Calculated properties

orthorhombic In₂AlN₃ (indium aluminum nitride) (Cmc2₁, no. 36) by PBEsol => minimum principal piezoelectric strain coefficient for a field along the polar axis -3.6 pC/N, maximum thickness-shear electromechanical coupling coefficient k² 6.9 %, maximum effective transverse piezoelectric coefficient e31,f 1.09 C m⁻², highest thin-film figure of merit for energy harvesting (e31,f²/ε) 9.9 GPa
tetragonal LiRhPb₄ intermetallic (I4/mcm, no. 140) by r2SCAN+rVV10, from the optical spectrum => Drude plasma frequency 3.74 eV
orthorhombic BiCuPtS₃ (bismuth copper platinum sulfide) (P2₁2₁2₁, no. 19) by r2SCAN => shear modulus 27 GPa, E 71 GPa
TiPd2Al3 (P4/mmm) by r2SCAN => shear modulus 66 GPa, E 174 GPa
zinc-blende ZnSe (F-43m) by r2SCAN => mass density 5.27 g cm⁻³, energy above the lowest-energy combination of other phases -527 meV atom⁻¹, cohesive energy 2.85 eV atom⁻¹ [experiment: density 5.263 g/cm³ (stilleite, cubic, 298 K, X-ray cell volume), cohesive energy 2.71 eV per atom]
monoclinic RbInO (rubidium indium oxide) (C2/m, no. 12) by r2SCAN (remark: without LO-TO splitting) => maximum zone-center phonon frequency (no LO-TO splitting) 399 cm⁻¹
hexagonal BaCdOTe (P6₃mc, no. 186) by TASK => computed TASK lowest direct band gap minus fundamental band gap 0.00 eV
MnTe (F-43m) by r2SCAN => magnetic moment 0.00 μB per atom
tetragonal Ti₂Al₃ intermetallic (P4/m, no. 83) by r2SCAN, from the Fermi surface => mean plasma frequency 3.30 eV
orthorhombic Mg(OH)F (Pnma, no. 62), (100) surface by r2SCAN => surface energy σ 0.79 J m⁻²
Sc4SbS3 (R-3m) by r2SCAN+rVV10 => shear modulus 58 GPa, E 146 GPa
Mn5Ga3 (P63/mcm) by r2SCAN => formation energy -0.18 eV atom⁻¹
laffittite (AgHgAsS₃) by HSE06 => computed lowest direct bandgap 2.16 eV, computed E_g (with SOC) 2.02 eV [experiment: band gap 1.9 eV (powder)]
trigonal Mg₂ZnP₂ (magnesium zinc phosphide) (P3m1, no. 156), temperature: 300 by Boltzmann equation in the hybrid HSE06 => average κ_L at room temperature (HSE06, BTE) 1.99 W/m·K, lowest directional lattice thermal conductivity at room temperature from the Boltzmann transport equation with HSE06 1.45 W/m·K, max-to-min anisotropy ratio of the phonon thermal conductivity at room temperature from HSE06 BTE calculations 1.56, phonon ⟨Γ/ω⟩ at room temperature (HSE06, BTE) 4.77 %, coherence (tunnelling) conductivity normalised to total κ_L at room temperature (HSE06 + BTE) 12.31 %
orthorhombic Zr₄GaC₂ (zirconium gallium carbide) (Cmcm, no. 63) by r2SCAN, Reuss's bound at 300 K => B_R (300 K, r2SCAN) 154.2 GPa
rhombohedral ZrCu₈In₃ intermetallic (R3m, no. 160) by r2SCAN+rVV10, for the best-conducting or the mean polarisation (remark: above a zero of ε1 at 0.34 eV that is too damped to count) => lowest plasmon energy for the most conductive or the average polarisation 13.50 eV